Calculated properties

Crystal, Space group, System, Functional, Remark, Electron affinity [eV], experiment
Ge5Si(11-20), P3m1, "8.1 Å slab, dangling bonds saturated with H", HSE06@PBE, -, 3.24, -
In2SeS, P3m1, "sheet, 3 layers", HSE06@PBE, doubtful, 4.67, -
BCT-ZnO(1 0 0), -, 5.5 Å thick, WC, -, 3.55, ZnO (P63mc): electron affinity 4.5 eV
Al3As2Sb(11-20), P3m1, 10.3 Å thick, GGA-PBE, -, 4.41, -
MgPb3O4, I4mm, "sheet, 2 layers", vdW-DF-C09, -, 1.90, -
MgSiO3, -, "thin film exposing the (100) face, around 12 Å in thickness, indices relative to the ordered structure's axes", GGA-PBEsol, -, 3.19, -
chalcopyrite MgSiN2(1 1 0), -, 9.8 Å thick, HSE06@PBE, -, 2.39, -
Pb5Se3Te2(1 0 0), C2/m, 12.7 Å thick, HSE06@PBE, -, 3.70, -
wurtzite ZnSe(10-10), P63mc, 14.0 Å thick, r²SCAN, -, 3.78, "ZnSe (cubic, F-43m): electron affinity 4.09 eV"
Bi2TeSe(11-20), R-3m, 4.7 Å thick, GGA-PBEsol, -, 4.24, -
monoclinic InSe, -, "2D sheet, 3-layer", r2SCAN+D3(BJ), -, 3.91, "InSe (layered, R3m): electron affinity 4.45 eV (few layers)"
rutile TiO2(0 0 1), P42/mnm, 4.4 Å thick, r²SCAN, -, 3.87, "TiO2 (rutile, P42/mnm): electron affinity 3.9 eV (approximate)"
ScNbN2Br2, -, 2D sheet, GGA-PBEsol, doubtful, 6.11, -
SnSSe, -, 2D sheet, HSE06@PBE, doubtful, 4.92, -
InScSe3, P63/mmc, "(11-20) surface, 8.6 Å film", GGA-PBE, -, 4.20, -
vacancy-ordered double perovskite Cs2PtBr6, Fm-3m, "(110) surface, 7.8 Å film", r²SCAN, -, 4.78, -